Simulation summary

DFT (PBEsol) run on Ga3Al4P3As4 (R3m) finished: atomic volume = 22 Å3/atom
DFT (PBEsol) run on Al2GaRuSc3Ge2 (Amm2) finished: atomic volume = 17 Å3/atom
r2SCAN+D3(BJ) run on Al2GaN3 (Imm2) finished: atomic volume = 11 Å3/atom
BEEF-vdW run on Nb2W2Ta (I4/mmm) finished: atomic volume = 17 Å3/atom
DFT (PBEsol) run on ZnHgCdMg2S5 (Cm) finished: atomic volume = 23 Å3/atom
DFT (PBEsol) run on Ag3RbTe2 (P-3m1) finished: atomic volume = 34 Å3/atom; vs observed: Ag3RbTe2 (C2/m): volume = 28.47 Å³/atom (diffraction)
GFN1-xTB (tight binding) run on GaAl2P3 (Imm2), +2% biaxial strain in the (001) plane finished: atomic volume = 22 Å3/atom
PBEsol+U run on TaSrNO2 (I4cm) finished: atomic volume = 13 Å3/atom